First-principles data

- MgBr2 in P-3m1: r²SCAN+rVV10 atomic volume 26 A^3/atom
- RbLiBe2F6 in P1: r²SCAN+rVV10 atomic volume 13 A^3/atom
- HfTiRe2 in Fm-3m: PBE atomic volume 16 A^3/atom
- OsSi in No. 221: r2SCAN atomic volume 13 A^3/atom [measured: OsSi (P213): volume 13.22 Å³/atom (diffraction)]